Calculated properties

DFT-PBEsol gives La6Zn3Cd (#38) a density of states within about 0.4 eV of the Fermi energy of 1.039 states/eV per atom, a VRH shear modulus G of 21.12 GPa, a Hill-averaged Young's modulus of 52.05 GPa, a frequency of the highest optical mode at Γ in the computed cell of 141.8 1/cm, a formation energy referenced to the I4/mmm phases of La3Zn2 and La3Cd2 of 9.101 meV per atom and a Poisson's ratio (Voigt–Reuss–Hill average) of 0.232. r2SCAN+rVV10 predicts that NiSbTe (#156) has a frequency of the lowest Γ-point optical mode (negative values denote imaginary frequencies) of 99.77 1/cm. DFT-r2SCAN predicts that Ca4Pd4ZnAg (#12) has a density of states within about 0.4 eV of the Fermi energy of 0.361 states/eV per atom, a frequency of the highest optical mode at Γ in the computed cell of 221.7 1/cm and a formation energy referenced to the Immm phases of Ca2Pd2Zn and Ca2Pd2Ag of -5.002 meV per atom. DFT-r2SCAN predicts that Ca3Zn2P4 (#12) has a frequency of the lowest Γ-point optical mode (negative values denote imaginary frequencies) of 105.0 1/cm. DFT-HSE06 gives V2Ru (P-3m1) a calculated band gap Eg of 0.00 eV. DFT-PBEsol gives β-cristobalite SiO2 (I-42d) a θD^el of 470.9 K. Measurements on SiO2 (quartz, P3121) find a Debye temperature of 586 K (single crystal). DFT-PBEsol gives K3RbBeSb2 (#160) (remark: doubtful) a direction-averaged optical dielectric constant of 4.945 and an orientationally averaged refractive index in the long-wavelength limit of 2.224. PET-OMat-S (machine-learned potential) gives Al2Pt (#140) a formation enthalpy of -0.71 eV/atom. As measured, Al2Pt (Fm-3m) has a formation enthalpy of -252 kJ/mol (quoted from the de Boer and Pretorius compilations).